Crystal  Symmetry  Case  Functional  Remark  Result  lab value
Ta3Rh  Pm-3n  -  DFT-LDA  -  density of states within about 0.2 eV of the Fermi energy 0.513 states/eV per atom  -
Cu2PbGe3As6  P1  -  r2SCAN meta-GGA  -  ΔEf -0.03 eV/atom  -
Al6PAs5  P-4m2  -  r2SCAN meta-GGA  -  effective mass of electrons 0.31 m0  -
γ-TeO2  -  [100] axis strained uniaxially by -1.2%  DFT (PBEsol)  -  E_strain 0.336 meV per atom; longitudinal stress in uniaxial tension (+) or compression (−) -0.595 GPa  -
Li2HgGeS2Te2  C2  -  HSE06 hybrid DFT  -  effective mass of electrons 0.18 m0  -
Ba2YK5S6  C2/m  -  DFT (PBEsol)  -  mass density 2.663 g/cc; mean nearest-neighbour distance 2.904 angstrom; a 16.84 angstrom; length of lattice vector b 4.357 angstrom; cell length c 13.82 angstrom; ∠(a, c) of the conventional cell 112.5 deg  -
Cs2NiPdCoS4  C2/m  -  r2SCAN+rVV10  -  magnetization M 0.11 Bohr magnetons per atom  -
CaPdAgZn  R3m  -  WC  -  mean atomic volume 20.2 Å^3/atom  -
TaGeSb  P4/nmm  -  r2SCAN meta-GGA  -  density of states within about 0.2 eV of the Fermi energy 0.272 states/eV per atom; free-carrier plasma energy averaged over all directions 2.477 eV; ħω_p,ab 2.627 eV; c-axis unscreened plasma energy 2.144 eV; direction-averaged ρλ 34.73 10⁻¹⁶ Ω m²; product of resistivity and electron mean free path in the ab plane 29.73 10⁻¹⁶ Ω m²  -
CuTiP2  P4/nmm  -  r2SCAN meta-GGA  -  ΔEf -0.66 eV/atom  -
BaSnF4  Amm2  -  r2SCAN+rVV10  -  effective mass of electrons 0.57 m0  -
BeMg3SeTeS2  Cm  [010] axis strained uniaxially by -1.6%  HSE06 hybrid DFT  -  calculated Eg 3.34 eV  -
Si5CGe4  I-4m2  +2.4% shear deformation between [110] and [001]  DFT (PBEsol)  -  density of states within about 0.2 eV of the Fermi energy 0.088 states/eV per atom; E_strain 2.474 meV per atom; shearing stress (τ) 1.773 GPa  -
Cs6Au2IBr3  C2  -  PET-OMat-S (machine-learned potential)  -  vt (polycrystal) 1.055 km/s; Debye temperature from elastic constants 93.35 K  -
SrGaAlS4  P4/nbm  -  DFT (PBEsol)  -  ΔEf -1.34 eV/atom  -
SrCaAl4Pt2Pb2  Amm2  -  DFT-LDA  -  calculated Eg 0.00 eV  -
CuNb2Sb3  P-4m2  -  LAK  -  mean atomic volume 20.6 Å^3/atom  -
Nb2Au  I4/mcm  -  r2SCAN meta-GGA  -  calculated Eg 0.00 eV  -
Ru2RhAl  P2/m  -  optB86b-vdW  -  density of states within about 0.2 eV of the Fermi energy 1.094 states/eV per atom; avg. Fermi velocity vF 3.304 10⁵ m/s  -
Ca3HfZr2Sb6  Cm  -  DFT-LDA  doubtful: it includes the strain energy of another functional's geometry  mixing enthalpy with respect to R3m CaZrSb2 and R3m CaHfSb2 0.031 meV per atom  -
V4MoC4  I4/m  -  HSE06 hybrid DFT  without LO-TO splitting  highest phonon wavenumber at q = 0 (without LO–TO splitting) 763 cm^-1  -
Sn3SiS4Te4  P1  -  DFT-LDA  -  mean atomic volume 29.2 Å^3/atom  -
HfCl4  I-42m  -  PET-OMAD-S+D3(BJ) (machine-learned potential)  -  mean atomic volume 28.8 Å^3/atom  HfCl4 (P2/c): volume 27.35 Å³/atom (diffraction)
CsLaHgBr6  P312  1 GPa  DFT-LDA  -  mean atomic volume 35.5 Å^3/atom  -